Calculated properties

When undoped MgAl2S4 (Pnma) is measured, the band gap is 4.14 eV (single crystal, 300 K, optical energy gap). A neutral V_Mg center in olivine-type magnesium thioaluminate (cell size N_atoms = 28) was studied in PBEsol (remark: doubtful: the moment doesn't fit the electron count, so bands are partly filled on this k-mesh), where its calculated width of the largest electronic gap close to EF equals 2.833 eV and its calculated HOMO-LUMO energy gap ΔEHL equals 0.000 eV. Experiment gives undoped GeO2 (rutile, P42/mnm) a band gap of 4.68 eV (10 K, optical absorption). A neutral H_i center in rutile germanium dioxide [P42/mnm, no. 136] (cell size N_atoms = 24) was studied in PBEsol, where its calculated width of the largest electronic gap close to EF equals 1.804 eV and its calculated HOMO-LUMO energy gap ΔEHL equals 0.000 eV. A C_N center in ordered In0.25Ga0.25Al0.5N [P-42m, no. 111] (1/16 substitution) was studied in r2SCAN+D4, where its calculated width of the largest electronic gap close to EF equals 1.217 eV. A neutral V_I center in cesium manganese iodide [P63/mmc, no. 194] (cell size N_atoms = 30) was studied in PBE, where its calculated width of the largest electronic gap close to EF equals 1.698 eV and its calculated HOMO-LUMO energy gap ΔEHL equals 0.000 eV.